HSE gives beta-Ti3Au a volume of 16 Å³/atom. Experiment gives it a volume of 16.54 Å³/atom (diffraction). r²SCAN gives AgCNS [Pnnm] ((001)-plane biaxial strain: -0.75%) an energy relative to the unstrained cell of 0.222 meV/atom and a mean in-plane stress, positive in tension of -0.214 GPa. GGA-PBEsol predicts that intermetallic ScNi5Al4 [P4/mmm] has a lowest optical phonon at the zone centre (negative if imaginary) of 84.63 cm⁻¹, a resistivity from phonons at 300 K (in the basal plane) of 8.652 μΩ cm, a resistivity from phonons at 300 K (along c) of 12.62 μΩ cm, an electron-phonon coupling constant λ of 0.305 and an electrons' mean free path at 300 K of 11.57 nm. GGA-PBEsol gives La2PdZnAs2O2 [P-4m2] ((110)-plane biaxial strain: +2.4%) a volume of 19 Å³/atom. HSE gives intermetallic Nb2V3Fe [R-3m] ((0001)-plane biaxial strain: -1.5%) an energy relative to the unstrained cell of 6.281 meV/atom and a mean in-plane stress, positive in tension of -4.721 GPa. MACE-MPA-0 (machine-learned potential) predicts that the potassium tantalum niobium oxide K3Ta2NbO9 [P-3m1] has an energy of formation of -2.7 eV/atom. revPBE0 predicts that Sc2GeSe4 [C2/m] has a calculated smallest direct gap of 2.243 eV. PET-OMAD-S (machine-learned potential) predicts that intermetallic TiCuAl6 [Fm-3m] has a shear modulus (Hill average) of 44.70 GPa, a Young's modulus (Hill average) of 112.2 GPa, an elastic constant C11 of 125.6 GPa, an elastic constant C12 of 51.58 GPa, an elastic constant C44 of 50.68 GPa and a Poisson's ratio (Hill average) of 0.255. HSE predicts that intermetallic Pt10PdAu [C2/m] has a calculated band gap of 0.0 eV. r²SCAN predicts that Li2InBS4 [I-4] (remark: without LO-TO splitting) has a top optical phonon of 614 cm-1. GGA-PBEsol gives B1 KCl (remark: without LO-TO splitting) a top optical phonon of 139 cm-1. Experiment gives it a highest zone-centre phonon of 145.4 cm⁻¹. r²SCAN+D3(BJ) predicts that KHS [P21/m] has a static permittivity of 6. HISS predicts that Ti3C2V [P63/mmc] has a volume of 12 Å³/atom. HSE gives orthorhombic tridymite (SiO2) [C2221] (at a pressure of 1.5 GPa) a volume of 14 Å³/atom. As measured, SiO2 (C2221) at ambient pressure has a volume of 15.08 Å³/atom (diffraction). r²SCAN predicts that intermetallic Ca2Rh3Zn [R-3m] has a phonon-limited resistivity at 300 K of 47 μΩ cm. PET-MAD-S 1.6 (machine-learned potential) gives the hafnium tantalum palladium antimonide HfTa3Pd2Sb6 [Fmm2] a shear modulus (Hill average) of 55.94 GPa, a Young's modulus (Hill average) of 145.7 GPa, a highest zone-centre vibration of the computed cell of 213.6 cm⁻¹, an energy of mixing from Ta2PdSb3 and Hf2PdSb3 in the P-4m2 structure of 3.474 meV/atom, a Poisson's ratio (Hill average) of 0.302 and a longitudinal speed of sound in a polycrystal of 4.222 km/s. PET-OMAD-S+D3(BJ) (machine-learned potential) predicts that Li2MgTiSe4 [P2/m] (remark: without LO-TO splitting) has a top optical phonon of 341 cm-1. r²SCAN+D3(BJ) gives W2S3Te [P3m1] (-2% [11-20] uniaxial strain) a calculated band gap of 0.6 eV. PET-OMat-S (machine-learned potential) gives Sn3Ge2Si3 [P3m1] (at a pressure of 0.5 GPa) a volume of 27 Å³/atom. HSE gives intermetallic HfTaNbAl9 [Fmm2] an energy of formation of -0.4 eV/atom. HSE gives YSbO2S [P3m1] an energy of formation of -2.1 eV/atom. DFT-LDA gives TiCu3 [Pm-3m] a density of states within about 0.2 eV of the Fermi level of 1.605 states/eV per atom, a mean Fermi velocity of 2.045 10⁵ m/s and a largest spin moment on one atom of 0.038 μB. HSE predicts that intermetallic BaPt2Al2 [I4/mmm] (same cell size and shape as BaPt2Zn2) has a calculated band gap of 0.0 eV. HSE predicts that Sr3Zn [P4/mmm] has a volume of 43 Å³/atom. r²SCAN gives intermetallic CoNi2Ga [P4/mmm] (-2% [001] uniaxial strain) a lowest optical phonon at the zone centre (negative if imaginary) of 180.6 cm⁻¹. GGA-PBEsol predicts that chalcopyrite CuInSe2 [I-42d] (at 2 GPa) (remark: without LO-TO splitting) has a top optical phonon of 223 cm-1. When CuInSe2 (I-42d) at ambient pressure is measured, the highest zone-centre phonon is 212 cm⁻¹ (unpolarised far-infrared reflectivity). GGA-PBEsol gives InAl3N3P [P3m1] a lowest optical phonon at the zone centre (negative if imaginary) of 84.00 cm⁻¹. r²SCAN predicts that Sn5ZnS3Se3 [R3] (same cell size and shape as Cd5ZnS3Se3) has a mean distance to the nearest neighbour of 2.497 Å and a mean distance from the Sn site to its 4 nearest neighbours of 2.737 Å. HSE gives Ba2CoZnO2Se2 [P3m1] (remark: not the ground state) a net moment of 0.4 μB/atom. HSE predicts that the francium manganese chloride FrMnCl3 [P63/mmc] (remark: not the ground state) has a lattice constant a of 7.531 Å, a lattice constant c of 6.334 Å, a density of 4.103 g/cm³, a mean distance to the nearest neighbour of 2.792 Å and a mean distance from Cl to its 2 nearest neighbours of 2.548 Å. EAM (force field) predicts that intermetallic Zr8Fe3Ni [P422] (remark: doubtful: it relaxed to a cell whose proportions differ from the given one's by over 8%) has a bulk modulus of 127 GPa. r²SCAN gives intermetallic VNi2 [Immm] (same cell size and shape as MoNi2) an electron-phonon coupling constant λ of 0.542 and an electrons' mean free path at 300 K of 3.707 nm.